Calculated properties

HSE gives a neutral Sc vacancy in ScZnCrO4 (Imma) (28-atom cell) a theoretical largest energy gap near the Fermi level of 0.823 eV, a theoretical energy gap between occupied and unoccupied states of 0.547 eV, a net spin magnetization integrated over the cell of 1 μB and a largest atomic spin magnetic moment of 2.463 μB.
HSE gives arsenic at the silicon position (As_Si) in YSiO (R-3m) (substituted fraction x = 1/14) a theoretical largest energy gap near the Fermi level of 1.192 eV and a theoretical energy gap between occupied and unoccupied states of 0.000 eV.
In experiments on undoped MgTe (β, wurtzite, P63mc), the band gap is 3.49 eV (direct). HSE predicts that P substituting for Mg in wurtzite MgTe (P63mc) (1 in 24) has a theoretical largest energy gap near the Fermi level of 1.479 eV, a theoretical energy gap between occupied and unoccupied states of 1.479 eV, a net spin magnetization integrated over the cell of 1 μB and a largest atomic spin magnetic moment of 0.313 μB.
r²SCAN gives Te substituting for Bi (site 1 of 2) in NaScBi2O6 (R3) (12.5% Te) a theoretical largest energy gap near the Fermi level of 0.959 eV and a theoretical energy gap between occupied and unoccupied states of 0.000 eV.
M06-SX gives Se substituting for Te in Cu3TaTe4 (P-43m) (1 in 16) a theoretical largest energy gap near the Fermi level of 1.946 eV and a theoretical energy gap between occupied and unoccupied states of 1.946 eV.
HISS gives a sheet of TiHf₄SSe₉ a theoretical largest energy gap near the Fermi level of 1.483 eV and a theoretical energy gap between occupied and unoccupied states of 1.483 eV.
As measured, undoped SiC (2H, P63mc) has a band gap of 3.2 eV. GW (G0W0@HSE06) gives palladium at the silicon position (Pd_Si) in 2H-carborundum (substituted fraction x = 1/24) (remark: doubtful) a theoretical largest energy gap near the Fermi level of 1.436 eV.
Experiment gives undoped WO3 (γ, monoclinic I) a band gap of 2.6 eV (298 K). HSE predicts that niobium at the tungsten position (Nb_W) in tungstia (P2₁2₁2₁) (substituted fraction x = 1/8) (remark: doubtful: the run may have ended in a false, metastable or unconverged electronic or spin state) has a theoretical largest energy gap near the Fermi level of 1.970 eV and a theoretical energy gap between occupied and unoccupied states of 0.000 eV.
When CeO2 (Fm-3m) is measured, the band gap is 3.23 eV (fluorite, diffuse reflectance). HSE gives ceria (ceric oxide) (Fm-3m) a theoretical largest energy gap near the Fermi level of 3.624 eV and a theoretical energy gap between occupied and unoccupied states of 3.624 eV.
Experimentally, Ga2Te5 (I4/m) has a smallest direct gap of 1.36 eV (film, optical absorption corrected for scattering). HSE predicts that zinc at the tellurium position (Zn_Te) (4-fold site) in digallium pentatelluride (I4/m) (substituted fraction x = 1/20) has a theoretical largest energy gap near the Fermi level of 1.563 eV and a theoretical energy gap between occupied and unoccupied states of 1.563 eV.
HSE predicts that tin at the zinc position (Sn_Zn) (site 4 of 7) in Zn₇MgO₈ (R3m) (substituted fraction x = 1/21) has a theoretical largest energy gap near the Fermi level of 1.013 eV, a theoretical energy gap between occupied and unoccupied states of 0.766 eV, a net spin magnetization integrated over the cell of 0.000 μB and a largest atomic spin magnetic moment of 0.000 μB.
PBEsol+D3(BJ) predicts that SnZnCdSe₄ (I-4) has a theoretical largest energy gap near the Fermi level of 0.871 eV and a theoretical energy gap between occupied and unoccupied states of 0.871 eV.